First-principles data

FeCo2Pt3Ni2 (space group P4mm) / r²SCAN / density of states within about 0.2 eV of the Fermi level 0.874 states/eV per atom / spin polarisation near the Fermi level -63.77 % / largest spin moment on one atom 2.991 μB
Ti4CN3 (space group C2/m), +1% biaxial strain in the (010) plane / PBE / density of states within about 0.2 eV of the Fermi level 0.386 states/eV per atom / energy relative to the unstrained cell 3.417 meV/atom / mean in-plane stress, positive in tension 5.614 GPa
CoPdCu (space group P-3m1), -0.75% biaxial strain in the (0001) plane / PW91 / density of states within about 0.2 eV of the Fermi level 0.909 states/eV per atom / spin polarisation near the Fermi level -60.57 % / largest spin moment on one atom 1.762 μB
WS3 (tungsten trisulfide) (space group Pm-3m, No. 221) / GFN1-xTB (tight binding) / density of states within about 0.2 eV of the Fermi level 0.406 states/eV per atom / mean Fermi velocity 2.751 10⁵ m/s / energy relative to the P4/nmm structure 21.88 meV/atom
AgInSSe (space group P3m1) / LDA (remark: doubtful: the k-mesh, or the interpolation on it, may be too coarse) / density of states within about 0.2 eV of the Fermi level 0.276 states/eV per atom
B2 AlRu / PBEsol / density of states within about 0.2 eV of the Fermi level 0.778 states/eV per atom / mean Fermi velocity 5.671 10⁵ m/s / melting point 2522 K [experiment: melting point = 2306 K]
NbWS2Se2 (space group P-6m2, No. 187), uniaxially strained by +3% along [11-20] / PBE+D3(BJ) / density of states within about 0.2 eV of the Fermi level 0.467 states/eV per atom / energy relative to the unstrained cell 8.121 meV/atom / uniaxial stress, positive in tension 4.604 GPa
Ti2CSe2 (space group I4/mmm, No. 139), 6 GPa / PBE+D3(BJ) (remark: doubtful) / density of states within about 0.2 eV of the Fermi level 0.377 states/eV per atom
HfNbCN (space group R3m, No. 160), uniaxially strained by -1% along [0001] / PBEsol / density of states within about 0.2 eV of the Fermi level 0.325 states/eV per atom / mean Fermi velocity 6.854 10⁵ m/s / energy relative to the unstrained cell 1.340 meV/atom / uniaxial stress, positive in tension -3.825 GPa
Fe2CoNiB2 (space group Fmm2, No. 42) / revPBE / density of states within about 0.2 eV of the Fermi level 0.900 states/eV per atom / spin polarisation near the Fermi level -38.37 % / largest spin moment on one atom 1.973 μB
HfNbN2 (space group P-6m2, No. 187) / LDA / density of states within about 0.2 eV of the Fermi level 0.345 states/eV per atom / mean Fermi velocity 4.571 10⁵ m/s
TaNbC2 (space group P4/mmm, No. 123), (110) plane strained biaxially by +2%, remaining dimensions unchanged / optB88-vdW / density of states within about 0.2 eV of the Fermi level 0.352 states/eV per atom / mean Fermi velocity 8.301 10⁵ m/s